DFT results

Nb$_2$CP (P3m1) / WC / average DOS within approximately ±0.2 eV of the Fermi level 0.627 states/eV per atom / Fermi velocity averaged over the Fermi surface 3.662 10⁵ m/s
BN, isolated sheet, strained -0.75% along both in-plane axes / PBE / ionisation energy 5.8 eV
TiSi$_3$Ge$_4$ (P$\bar{4}$3m) / GFN1-xTB (tight binding) / cell volume per atom 24 Å^3/atom
barium vanadium oxide Ba$_3$V$_2$O$_7$ (I4/mmm) / PBE+U / a-axis length 4.072 Å / unit-cell edge length c 20.93 Å
calcium tantalum oxide Ca$_3$TaO$_4$ (Pm$\bar{3}$m) / r2SCAN / G$_H$ 87.03 GPa / VRH Young's modulus 219.2 GPa / elastic constant C$_{11}$ 305.2 GPa / elastic constant C$_{12}$ 74.85 GPa / elastic constant C$_{44}$ 72.06 GPa / ν$_{VRH}$ 0.259
hafnium titanium vanadium oxide Hf$_2$TiVO$_8$ (Cm), under biaxial strain of +1% in the (100) plane / SevenNet-0 (machine-learned potential) / E(ε) − E(0) 1.802 meV per atom / average of the two in-plane principal stresses (tension taken as positive) 2.147 GPa
MoO3 (Cmcm), +2.4% uniaxial strain along [001] / r²SCAN+rVV10 / calculated smallest direct gap 1.188 eV [observed: MoO3 (orthorhombic alpha-MoO3, Pnma): smallest direct gap = 3.2 eV (nanostructure, diffuse reflectance spectroscopy)]
In$_2$Al$_5$BN$_8$ (P3m1) / optB88-vdW / calculated smallest direct gap 1.073 eV